Simulation summary

[WC] ordered PbMg0.5Zn0.5S2 in Pm: electron effective mass = 0.67 m_e
[r2SCAN] D019 Ir3Mo, +1.5% uniaxial strain along [1-100]: lattice constant a = 5.570 Å, lattice constant c = 4.379 Å, density = 19.16 g/cm³, mean distance to the nearest neighbour = 2.709 Å, shortest distance from Ir to its first shell of neighbours = 2.708 Å, longest distance from Ir to its first shell of neighbours = 2.787 Å [expt.: unstrained Ir3Mo (MgCd3 type, P63/mmc): a = 5.487, c = 4.385 Å]
[PBEsol] WLiKO4 in I-4: bulk modulus = 26 GPa
[PET-OMAD-S+D3(BJ) (machine-learned potential)] ordered GaTe0.125Se0.5S0.375 in P3m1, -2.4% biaxial strain in the (0001) plane: volume = 22 Å³/atom
[r2SCAN] AlInScN3 in P3m1, +2.4% uniaxial strain along [0001], other dimensions held: hole mass (harmonic mean over directions) = 0.541 m_e, energy relative to the unstrained cell = 5.406 meV/atom, uniaxial stress, positive in tension = 5.655 GPa
[PBEsol] Zn4Co3Fe in P4/mmm, -1.5% biaxial strain in the (001) plane: density of states within about 0.2 eV of the Fermi level = 1.325 states/eV per atom, spin polarisation near the Fermi level = -75.23 %, largest spin moment on one atom = 2.349 μB, energy relative to the unstrained cell = 2.439 meV/atom, mean in-plane stress, positive in tension = -2.502 GPa
[r2SCAN] Mn2AgAl3 in P4/mmm, -4.5% uniaxial strain along [001], other dimensions held: density of states within about 0.2 eV of the Fermi level = 0.358 states/eV per atom, spin polarisation near the Fermi level = 1.39 %, largest spin moment on one atom = 2.923 μB
[revPBE0] ordered PbS0.25Se0.75 in Cmmm: calculated band gap = 1.4 eV
[HSE06] Ru6TiGe6 in P6/mmm, on the lattice of TiCo6Ge6: density of states within about 0.4 eV of the Fermi level = 0.377 states/eV per atom, spin polarisation near the Fermi level = -2.92 %, largest spin moment on one atom = 0.741 μB
[PBEsol] GaAl2C in R-3m: volume = 15 Å³/atom
[rev-vdW-DF2] TaSeS in R3m, R3m order with 30% unlike pairs: volume = 21 Å³/atom
[r2SCAN] PtLaBa in P4/nmm: shear modulus (Hill average) = 7.58 GPa, Young's modulus (Hill average) = 21.27 GPa, elastic constant C11 = 53.43 GPa, elastic constant C12 = 24.86 GPa, elastic constant C13 = 28.97 GPa, elastic constant C33 = 55.60 GPa
[HSE06@PBE] NaSbO3 in Cmcm, +1% uniaxial strain along [010]: calculated smallest direct gap = 2.447 eV [expt.: unstrained NaSbO3 (ilmenite, R-3): band gap 3.6 eV]
[r²SCANh] Sr2Pb4O4BrCl3 in P1, -3% biaxial strain in the (001) plane: calculated smallest direct gap = 3.254 eV
[PBEsol] Ag2GeS3 in Cm: volume = 22 Å³/atom [expt.: Ag2GeS3 (Cmc21): volume 22.06 Å³/atom (diffraction)]
[r2SCAN] Cl in Cmce (remark: doubtful: it includes the strain energy of another functional's geometry): energy relative to the P21/c structure = -7.72 meV/atom
[MACE-MPA-0 (machine-learned potential)] AlIrZrBa in F-43m (remark: without LO-TO splitting): highest zone-center phonon = 231 cm-1
[PBEsol] V2MoNi in P4/mmm, at 1.5 GPa (remark: doubtful): mean Fermi velocity = 2.450 10⁵ m/s
[PBEsol] PbFe in P6/mmm: calculated band gap = 0.0 eV
[SevenNet-0 (machine-learned potential)] Cu3Co in P4/nmm: elastic constant C44 = 50.39 GPa, Poisson's ratio (Hill average) = 0.388, longitudinal speed of sound in a polycrystal = 4.758 km/s, transverse speed of sound in a polycrystal = 2.039 km/s, elastic Debye temperature = 302.9 K
[rVV10] VPt3S3Se5 in P3m1: elastic constant C13 = 30.76 GPa, elastic constant C33 = 39.19 GPa, elastic constant C44 = 21.25 GPa, largest spin moment on one atom = 1.363 μB, Poisson's ratio (Hill average) = 0.277
[HSE06] MoRaF6 in R-3m: magnetic moment = 0.2 μB/atom
[HISS] Cu6GdLaCa in P-6m2: magnetic moment = 0.9 μB/atom
[SevenNet-l3i5 (machine-learned potential)] ordered PbS0.5Te0.5 in C2/m: elastic Debye temperature = 171.8 K
[RPA@r²SCAN] IrRbS2 in P6_3/mmc: formation energy = -0.9 eV/atom
[r2SCAN] Zn2Ag3CuSr4 in Cm: shortest distance from Sr to its first shell of neighbours = 3.221 Å, longest distance from Sr to its first shell of neighbours = 4.020 Å
[rev-vdW-DF2] Sn3Hf2Se10 in C2/m, +1.5% biaxial strain in the (001) plane: density of states within about 0.4 eV of the Fermi level = 0.333 states/eV per atom, energy relative to the unstrained cell = 2.345 meV/atom, mean in-plane stress, positive in tension = 0.978 GPa
[PBEsol] PbAlNb6 in Pm-3: density of states within about 0.2 eV of the Fermi level = 1.391 states/eV per atom
[PET-OMat-S (machine-learned potential)] PdFeN2 in I-42d: formation energy = 0.2 eV/atom
[PBEsol] Pd3Co2In2 in C2/m, -1.5% biaxial strain in the (100) plane: volume = 15 Å³/atom
[r2SCAN] AgRh7 in Fm-3m, -2.4% biaxial strain in the (001) plane: calculated band gap = 0.0 eV
[BEEF-vdW] Pd3ScIn2 in P4/mmm: lowest optical phonon at the zone centre (negative if imaginary) = 58.10 cm⁻¹